Compound	Symmetry	Case	measured	Functional	Remark	Result
Ruddlesden-Popper Sr3Mn2O7	-	-	-	r²SCAN	-	V/N 12.0 Å³/atom
orthorhombic La2 N3 Tc1	Immm, No. 71	-	-	r²SCAN	-	bulk modulus B0 161 GPa
tetragonal La1 Ni2 P2	I4/mmm, No. 139	double counting: fixed, kelvin: 600	-	PBEsol+DMFT at 600 K with a fixed double counting	-	share of the density of states projected onto magnetic ions at the poorer gap edge in dynamical mean-field theory (0 if there is no gap or a wide band sets it) 0.00 %
rhombohedral Al1 C1 O1 Sc1	R-3m, No. 166	-	volume 11.55 Å³/atom (293 K, diffraction)	AFQMC on the volume (with the RPA's size correction)	-	B0 (AFQMC) 183.4 GPa; V0 (AFQMC) 11.63 Å³/atom; auxiliary-field quantum Monte Carlo correction to the volume 0.3 %
hexagonal As4 Rh6 Sr1	P-6m2, No. 187	compare: mixture	-	LDA against the same mixture relaxed again	-	LDA decomposition energy (compound minus competing-phase mixture) -35 meV atom⁻¹
tetragonal Fe8 Ga4 Sc1	I4/mmm, No. 139	-	-	r²SCAN	-	crystallographic density Dx 7.21 g/cm^3; energy relative to competing phases 88 meV atom⁻¹; cohesive energy Ec 4.19 eV per atom; density of states at the Fermi level 0.55 per eV per atom
monoclinic Ca1 O12 Si4 Sr3	C2, No. 5	-	-	r²SCAN	-	ΔEf -3.18 eV per atom
cubic Co3 Ga2 V3	Pn-3m, No. 224	-	-	GGA-PBEsol	-	elastic shear modulus 89 GPa; modulus of elasticity 235 GPa
orthorhombic Ge2 Ir1 Y1	Immm, No. 71	-	-	r²SCAN	-	V/N 18.9 Å³/atom
EuNiIn4	Cmcm	-	-	r²SCAN	-	ΔEf -0.43 eV per atom
orthorhombic Al1 Dy2 Ni2	Immm, No. 71	-	-	r²SCAN	4f levels left out	theoretical VBM–CBM gap 0.00 eV
rhombohedral O3 Sn1 Zr1	R-3, No. 148	-	-	HSE06+D3	-	theoretical smallest valence-to-conduction band separation at the same k-point 3.70 eV; crystallographic density Dx 5.16 g/cm^3; energy relative to competing phases 187 meV atom⁻¹